DFT results

* YPd₂Ga intermetallic (Pnma): DFT-r2SCAN phonon cutoff frequency 241 cm⁻¹, average phonon frequency 132 cm⁻¹, Debye temperature θD from the average phonon frequency 254 K, width of the widest forbidden frequency range between phonon bands 9 cm⁻¹, zero-point energy correction 24.6 meV/atom, cv at 298 K 0.258 J/(g K)
* Pd₅Se₈ (palladium selenide) (F4̄3m): DFT-r2SCAN phonon cutoff frequency 245 cm⁻¹, average phonon frequency 156 cm⁻¹, Debye temperature θD from the average phonon frequency 300 K, width of the widest forbidden frequency range between phonon bands 15 cm⁻¹, zero-point energy correction 29.1 meV/atom, cv at 298 K 0.264 J/(g K)
* CsRb2PdF5 (P4/mbm): DFT-r2SCAN phonon cutoff frequency 564 cm⁻¹, ωLO,max at Γ 564 cm⁻¹, average phonon frequency 181 cm⁻¹, Debye temperature θD from the average phonon frequency 348 K, width of the widest forbidden frequency range between phonon bands 220 cm⁻¹, zero-point energy correction 33.7 meV/atom
* ScNi₂Al intermetallic (Fm3̄m): DFT-r2SCAN phonon cutoff frequency 343 cm⁻¹, average phonon frequency 203 cm⁻¹, Debye temperature θD from the average phonon frequency 389 K, width of the widest forbidden frequency range between phonon bands 13 cm⁻¹, zero-point energy correction 37.7 meV/atom, cv at 298 K 0.482 J/(g K)
* Pb₂(BO₃)Br (P321): DFT-r2SCAN phonon cutoff frequency 1275 cm⁻¹, ωLO,max at Γ 1272 cm⁻¹, average phonon frequency 353 cm⁻¹, Debye temperature θD from the average phonon frequency 677 K, width of the widest forbidden frequency range between phonon bands 290 cm⁻¹, zero-point energy correction 65.7 meV/atom
* K₂Pt(NO₂)₃Cl₃ (P2₁/m): DFT-r2SCAN phonon cutoff frequency 1597 cm⁻¹, ωLO,max at Γ 1595 cm⁻¹
* filled skutterudite LaRu₄As₁₂ (Im3̄): DFT-r2SCAN phonon cutoff frequency 288 cm⁻¹, average phonon frequency 185 cm⁻¹, Debye temperature θD from the average phonon frequency 354 K, width of the widest forbidden frequency range between phonon bands 0 cm⁻¹, zero-point energy correction 34.3 meV/atom, cv at 298 K 0.274 J/(g K) [measured: Debye temperature = 355 K (polycrystal, calorimetric, relaxation calorimetry)]
* silica (SiO₂) (R3̄): DFT-r2SCAN phonon cutoff frequency 1236 cm⁻¹, ωLO,max at Γ 1236 cm⁻¹, average phonon frequency 566 cm⁻¹, Debye temperature θD from the average phonon frequency 1085 K, width of the widest forbidden frequency range between phonon bands 225 cm⁻¹, zero-point energy correction 105.2 meV/atom [measured: SiO2 (amorphous): Debye temperature = 494 K (from elastic constants, Spectrosil fused silica, sound velocities)]
* KMgH3 (Pm-3m): DFT-r2SCAN phonon cutoff frequency 1427 cm⁻¹, ωLO,max at Γ 1307 cm⁻¹, average phonon frequency 598 cm⁻¹, Debye temperature θD from the average phonon frequency 1147 K, width of the widest forbidden frequency range between phonon bands 142 cm⁻¹, zero-point energy correction 111.2 meV/atom
* iron(II) iodide (FeI₂) (C2/m): r2SCAN+U+rVV10 phonon cutoff frequency 197 cm⁻¹, ωLO,max at Γ 195 cm⁻¹, average phonon frequency 100 cm⁻¹, Debye temperature θD from the average phonon frequency 192 K, width of the widest forbidden frequency range between phonon bands 7 cm⁻¹, zero-point energy correction 18.6 meV/atom
* Li₂PdF₆ (lithium palladium fluoride) (P4₂/mnm): DFT-r2SCAN phonon cutoff frequency 654 cm⁻¹, ωLO,max at Γ 654 cm⁻¹, average phonon frequency 322 cm⁻¹, Debye temperature θD from the average phonon frequency 619 K, width of the widest forbidden frequency range between phonon bands 45 cm⁻¹, zero-point energy correction 60.0 meV/atom
* Cs₄IrO₄ (cesium iridium oxide) (C2/m): DFT-r2SCAN phonon cutoff frequency 695 cm⁻¹, average phonon frequency 199 cm⁻¹, Debye temperature θD from the average phonon frequency 383 K, width of the widest forbidden frequency range between phonon bands 154 cm⁻¹, zero-point energy correction 37.1 meV/atom, cv at 298 K 0.253 J/(g K)
* orthorhombic scandium molybdate: DFT-r2SCAN phonon cutoff frequency 1008 cm⁻¹, ωLO,max at Γ 1008 cm⁻¹, average phonon frequency 385 cm⁻¹, Debye temperature θD from the average phonon frequency 738 K, width of the widest forbidden frequency range between phonon bands 389 cm⁻¹, zero-point energy correction 71.5 meV/atom
* BiAl2SbO8 (Cmmm): DFT-r2SCAN phonon cutoff frequency 793 cm⁻¹, ωLO,max at Γ 781 cm⁻¹, average phonon frequency 420 cm⁻¹, Debye temperature θD from the average phonon frequency 806 K, width of the widest forbidden frequency range between phonon bands 0 cm⁻¹, zero-point energy correction 78.2 meV/atom
* 3R-silver chromite: r2SCAN+U phonon cutoff frequency 679 cm⁻¹, ωLO,max at Γ 679 cm⁻¹, average phonon frequency 356 cm⁻¹, Debye temperature θD from the average phonon frequency 683 K, width of the widest forbidden frequency range between phonon bands 0 cm⁻¹, zero-point energy correction 66.2 meV/atom
* ZnB2O4 (C2/c): DFT-r2SCAN phonon cutoff frequency 1265 cm⁻¹, ωLO,max at Γ 1265 cm⁻¹, average phonon frequency 599 cm⁻¹, Debye temperature θD from the average phonon frequency 1150 K, width of the widest forbidden frequency range between phonon bands 0 cm⁻¹, zero-point energy correction 111.5 meV/atom